YMnRuGe2 (space group F222) | hybrid DFT (HSE06) | average volume per atom: 17.6 Å³ per atom
InTi4GeN2 (space group P-6m2) | r2SCAN+D3(BJ)-ATM | average volume per atom: 13.4 Å³ per atom
coesite (silica), +0.5% (010) biaxial strain | PET-OMat-S+D3(BJ) (machine-learned potential) | average volume per atom: 11.7 Å³ per atom [experiment: unstrained SiO2 (C2/c): volume = 11.39 Å³/atom (diffraction)]
L10 PtCo (space group P4/mmm) | TM | average volume per atom: 13.1 Å³ per atom [experiment: volume = 13.34 Å³/atom (diffraction)]
MnHg2CdS4 (space group Cm) | DFT-PBEsol (remark: not the ground state) | average volume per atom: 23.9 Å³ per atom
InYNa2I6 (space group R3) | PET-OMat-S (machine-learned potential) | average volume per atom: 42.8 Å³ per atom
AgAuCa2 (space group P4/mmm) | DFT (LDA) | average volume per atom: 22.1 Å³ per atom
PtPdPb4 (space group P4/mmm) | DFT (r2SCAN) | average volume per atom: 25.6 Å³ per atom
ZrYSb2 (space group R-3m) | TM | average volume per atom: 26.3 Å³ per atom
calcium oxide (space group F-43m) | SCAN | average volume per atom: 17.7 Å³ per atom [experiment: CaO (Fm-3m): volume = 13.97 Å³/atom (293 K, diffraction)]
Ag2W (space group Immm) | EAM (force field) | average volume per atom: 17.4 Å³ per atom
ZrYP2 (space group R-3m) | r2SCAN+SOC | average volume per atom: 20.4 Å³ per atom
magnesium metavanadate (space group C2/m), P = 4 GPa | PET-MAD-S 1.6 (machine-learned potential) | average volume per atom: 10.6 Å³ per atom [experiment: MgV2O6 (C2/m) at ambient pressure: volume = 11.28 Å³/atom (diffraction)]
CuCdBa (space group P-6m2) | r2SCAN+D3(BJ)-ATM | average volume per atom: 28.8 Å³ per atom
Pt3Nb (space group P4/mmm) | hybrid DFT (HSE06) | average volume per atom: 15.6 Å³ per atom [experiment: Pt3Nb (P21/m): volume = 15.35 Å³/atom (diffraction)]
Cu2As (space group P4/nmm) | r2SCAN+rVV10 | average volume per atom: 13.8 Å³ per atom [experiment: volume = 14.21 Å³/atom (diffraction)]
AlMo5 (space group P2/m) | r2SCAN+D3(BJ)-ATM | average volume per atom: 15.3 Å³ per atom
MoNiO3 (space group R-3), -1% (0001) biaxial strain | r2SCAN+rVV10 | average volume per atom: 10.0 Å³ per atom
Cu2Ag2Sr3P4 (space group P-3m1) | PET-OMat-S (machine-learned potential) | average volume per atom: 21.9 Å³ per atom
Ti4ZnInN2 (space group P-6m2) | rVV10+U | average volume per atom: 14.4 Å³ per atom
ordered K0.25Na0.25Li0.5BeP (space group C2/m) | DFT-PBEsol | average volume per atom: 16.0 Å³ per atom
Cd2HgTe3 (space group Imm2) | Stillinger-Weber (force field) | average volume per atom: 33.9 Å³ per atom
GaCo2Fe (space group Fm-3m) | HSE03 | average volume per atom: 12.1 Å³ per atom [experiment: volume = 11.80 Å³/atom (diffraction)]
CrLaSi2 (space group Cmcm) | SevenNet-0 (machine-learned potential) (remark: not the ground state) | average volume per atom: 19.1 Å³ per atom